Computed values

| formula | space group | case | theory | result | lab value |
|---|---|---|---|---|---|
| Cd4Al6O12S | I-43m, #217 | - | MS0 | calculated largest energy gap near the Fermi level 3.349 eV; calculated electronic gap between occupied and empty levels 3.349 eV | - |
| hexagonal zinc metatitanate | - | point defect Y_Ti, on 1 of 8 sublattice sites | hybrid DFT (HSE06) | calculated largest energy gap near the Fermi level 4.255 eV; calculated electronic gap between occupied and empty levels 0.000 eV; net spin magnetic moment per cell 1 Bohr magnetons; maximum spin magnetic moment on a single atom 0.123 Bohr magnetons | undoped ZnTiO3 (R-3): band gap 3.06 eV |
| ordered In0.625Ga0.375N | Pm, #6 | point defect P_N (site 7 of 8), on 1 of 16 sublattice sites | hybrid DFT (HSE06) | calculated largest energy gap near the Fermi level 0.532 eV; calculated electronic gap between occupied and empty levels 0.532 eV | - |
| ordered In0.125Al0.875N | Pm, #6 | point defect Si_N (site 5 of 8), on 1 of 16 sublattice sites | hybrid DFT (HSE06) | calculated largest energy gap near the Fermi level 1.254 eV; calculated electronic gap between occupied and empty levels 0.000 eV | - |
| beta-lithium orthotantalate | C2/c, #15 | point defect Co_Li (site 3 of 3), on 1 of 12 sublattice sites | B1WC | calculated largest energy gap near the Fermi level 3.045 eV; calculated electronic gap between occupied and empty levels 3.045 eV; net spin magnetic moment per cell 2 Bohr magnetons; maximum spin magnetic moment on a single atom 1.977 Bohr magnetons | undoped Li3TaO4 (C2/c): smallest direct gap 4.85 eV (diffuse reflectance) |
| Cs6Pt3CP5 | P1, #1 | near configuration | B3LYP | calculated largest energy gap near the Fermi level 1.224 eV; calculated electronic gap between occupied and empty levels 1.224 eV | - |
| CsK2Br3 | P-3m1, #164 | - | evGW0@r2SCAN | calculated largest energy gap near the Fermi level 7.042 eV; calculated electronic gap between occupied and empty levels 7.042 eV | - |
| wurtzite cadmium telluride | - | point defect Be_Cd, on 1 of 18 sublattice sites | hybrid DFT (HSE06) | calculated largest energy gap near the Fermi level 1.698 eV; calculated electronic gap between occupied and empty levels 1.698 eV | CdTe (P63mc): band gap 1.47 eV (film, UV-Vis absorption) |
| cubic CaSiO3 perovskite | Pm-3m | Na substituting for Ca, 1 in 8 | DFT-PBEsol | calculated largest energy gap near the Fermi level 3.995 eV; calculated electronic gap between occupied and empty levels 0.000 eV | - |
| ordered Mg0.5Hg0.25Zn0.25Te | P3m1, #156 | point defect Va_Mg^{0} (site 2 of 2), supercell size: 32 atoms | DFT-PBEsol | calculated largest energy gap near the Fermi level 0.673 eV; calculated electronic gap between occupied and empty levels 0.000 eV | - |
| CdZn3Te4 | P1 | Ga substituting for Cd, 1 in 4 | hybrid DFT (HSE06) | calculated largest energy gap near the Fermi level 1.598 eV; calculated electronic gap between occupied and empty levels 0.000 eV | - |
| beta-As2Te3 | R-3m | Ir substituting for Te (6-fold site), 1 in 21 | HSE06+D3(BJ) | calculated largest energy gap near the Fermi level 0.286 eV; calculated electronic gap between occupied and empty levels 0.000 eV | undoped As2Te3 (C2/m): band gap 1.0 eV (298 K) |